crystal & symmetry & case & theory & remark & result & experiment \\
\hline
Ni3Au2In2 & R-3m & - & DFT (PBEsol) & - & bulk modulus B 142 GPa & - \\
Sr4Pt3Ga & Pmm2 & neutral Ga-on-Pt antisite (next to 2 Ga), 32-atom supercell & DFT (PBEsol) & - & N(E) within ~0.4 eV of EF 0.482 states/eV per atom & - \\
NbCrN & P4/nmm & - & vdW-DF-cx & - & N(E) within ~0.4 eV of EF 0.389 states/eV per atom & - \\
YSc3Al2N6 & C2/m & neutral vacancy on the N sublattice (next to 2 Al and 4 Sc), pure-element reservoirs, 36-atom supercell & DFT-LDA & doubtful: it includes the strain energy of another functional's geometry & E_f 3.92 eV & - \\
EuOF (europium oxide fluoride) & R-3m & - & r2SCAN meta-GGA & - & calculated band-gap energy 0.25 eV & - \\
V4AgAuS8 & Cm & - & DFT (PBEsol) & - & volume 18.3 Å³ per atom & - \\
Pt3Pd2Cu (10-10) & P-3m1 & 7.1 Å thick film & MACE-MPA-0 (machine-learned potential) & - & E_surf 1.77 J/m² & - \\
YbCu2 & I4_1/amd & - & r2SCAN meta-GGA & - & volume 15.9 Å³ per atom & YbCu2 (Imma): volume = 18.22 Å³/atom (diffraction) \\